Crystal & Space group & Case & Method & Remark & Result & expt. \\
\hline
CaLa2InS & P4/mmm & - & BLYP+U & - & electronic density of states near the Fermi level (within about 0.2 eV) 0.650 states/eV per atom & - \\
Fe2Cu3 & I4/mmm & - & GGA-PBEsol & without LO-TO splitting & top zone-centre optical mode 274 cm⁻¹ & - \\
Sr2Au & No. 225 & - & N12 & - & lowest zone-centre optic mode frequency (negative when imaginary) 78.68 cm⁻¹ & - \\
SnPtS4 & No. 164 & under uniaxial strain of +1.5% in the [1-100] direction & r2SCAN+D3(BJ) & - & mean lateral strain ε_lat -0.542 % & - \\
elemental ruthenium & - & under uniaxial strain of +3% in the [11-20] direction & PET-OMAD-S (machine-learned potential) & - & mean atomic volume 13.5 Å³ per atom & unstrained Ru (P63/mmc): volume = 13.55 Å³/atom (diffraction) \\
silver selenogallate & No. 115 & - & PBEsol+D3(BJ) & - & mean atomic volume 23.7 Å³ per atom & AgGaSe2 (I-42d): volume = 24.26 Å³/atom (diffraction) \\
BeCd2O3 & No. 44 & - & r2SCAN meta-GGA & - & conduction-band effective mass 0.21 m0 & - \\
Ti4Al & I4/m & - & GGA-PBEsol & - & ΔH_f -0.18 eV per atom & - \\
V2CGe & R3m & - & MS-B86bl & - & electronic density of states near the Fermi level (within about 0.2 eV) 0.649 states/eV per atom; Fermi velocity averaged over the Fermi surface 2.927 10⁵ m/s & - \\
Pt2Si & I4/mmm & - & LAK & - & electronic density of states near the Fermi level (within about 0.2 eV) 0.239 states/eV per atom; Fermi velocity averaged over the Fermi surface 11.18 10⁵ m/s & - \\
Zr2Nb2CO3 & No. 65 & - & vdW-DF3-opt2 & - & electronic density of states near the Fermi level (within about 0.2 eV) 0.397 states/eV per atom & - \\
Mn3Co4Ge & No. 139 & ε_biax = +1.6% in the (100) plane & GGA-PBEsol & - & lowest zone-centre optic mode frequency (negative when imaginary) 162.5 cm⁻¹ & - \\
MgTiAuLi & F-43m & - & r2SCAN meta-GGA & - & mean atomic volume 16.2 Å³ per atom & - \\
Ti3NbMoAl & No. 139 & - & HSE06 hybrid DFT & - & lowest zone-centre optic mode frequency (negative when imaginary) -131.5 cm⁻¹ & - \\
HfSeTe & No. 156 & under uniaxial strain of +3.6% in the [11-20] direction & r2SCAN+rVV10 & - & electronic density of states near the Fermi level (within about 0.2 eV) 0.164 states/eV per atom & - \\
CuHg2InTeS3 & No. 1 & cell parameters taken from CuHg2GaTeS3 & GGA-PBEsol & without LO-TO splitting & top zone-centre optical mode 334 cm⁻¹ & - \\
Bi4O4TeS & No. 65 & - & GGA-PBEsol & - & calculated smallest valence-to-conduction band gap at the same k-point 1.190 eV & - \\
Ru2Ni2Co & No. 71 & - & DFT-LDA & - & net spin moment 0.17 μB/atom & - \\
VCr3Se3S3 & No. 1 & - & r2SCAN meta-GGA & not the ground state & mean atomic volume 19.0 Å³ per atom & - \\
Hf2Nb2Zn & No. 139 & - & GGA-PBEsol & - & lowest zone-centre optic mode frequency (negative when imaginary) 78.61 cm⁻¹; phonon-limited basal-plane resistivity at 300 K 25.88 μΩ·cm; ρ_c (phonon-limited, 300 K) 76.55 μΩ·cm; λ_e-ph 0.823; electron mean free path at 300 K 2.718 nm & - \\
TiS & P63/mmc & -2.4% biaxial strain in the (10-10) plane & GGA-PBEsol & doubtful: the average over energy may be far from the value at the Fermi level itself, and can even change the other way & electronic density of states near the Fermi level (within about 0.2 eV) 0.551 states/eV per atom & - \\
AuAg2Sn & P4/mmm & - & GGA-PBEsol & without LO-TO splitting & top zone-centre optical mode 149 cm⁻¹ & - \\
LaAgGaIn & F-43m & - & GGA-PBEsol & - & longitudinal acoustic velocity (polycrystalline average) 3.465 km/s; speed of sound (shear waves, polycrystal) 1.565 km/s; Debye temperature from elastic wave velocities 186.5 K & - \\
IrPtAl4 & No. 12 & - & r2SCAN meta-GGA & - & calculated density 9.574 g/cm^3; average nearest-neighbor distance 2.624 angstrom; cell parameter a 8.477 angstrom; lattice parameter b 3.697 angstrom; unit-cell edge length c 5.840 angstrom; interaxial angle β in the conventional cell 110.2 degrees & - \\
PtCu2 & C2/m & - & r2SCAN meta-GGA & - & calculated bandgap energy 0.00 eV & - \\
RbLiWO4 & I-4 & - & PET-OMat-S (machine-learned potential) & - & lowest zone-centre optic mode frequency (negative when imaginary) 60.51 cm⁻¹ & - \\
tetragonal platinous sulfide & - & - & GGA-PBEsol & - & lowest zone-centre optic mode frequency (negative when imaginary) 107.7 cm⁻¹ & - \\
Ba2N2H & No. 15 & ε_biax = +1% in the (001) plane & SevenNet-0 (machine-learned potential) & - & lowest zone-centre optic mode frequency (negative when imaginary) 51.18 cm⁻¹ & - \\
MgZn4S5 & No. 119 & - & PET-MAD-S 1.6 (machine-learned potential) & - & modulus of rigidity (Hill average) 30.74 GPa; polycrystalline Young's modulus (Hill) 80.71 GPa; c11 122.1 GPa; c12 33.20 GPa; c13 59.49 GPa; c33 98.05 GPa & - \\
TaPt3 & P4/mmm & - & PET-MAD-S 1.6 (machine-learned potential) & - & lowest zone-centre optic mode frequency (negative when imaginary) 74.01 cm⁻¹ & - \\
Zr2SiP3 & No. 115 & - & MACE-MPA-0 (machine-learned potential) & - & ΔH_f -0.91 eV per atom & - \\
Ti2SnS2Se4 & No. 156 & - & HSE06+D3(BJ) & - & mean atomic volume 21.0 Å³ per atom & - \\